| compound | symmetry | system | functional | computed bandgap [eV] | measured |
|---|---|---|---|---|---|
| α-Li2O | - | +4.5% shear strain between [001] and [110] | HSE | 6.60 | unstrained Li2O (Fm-3m): optical gap 6.6 eV (optical absorption) |
| orthorhombic IrMgRuTi | Imm2 | - | optB88-vdW | 0.00 | - |
| tetragonal HfSiTi | P4/nmm | +2.4% uniaxial strain along [110] | HSE | 0.00 | - |
| trigonal Cd3HgS3Te | P3m1 | - | HISS | 0.63 | - |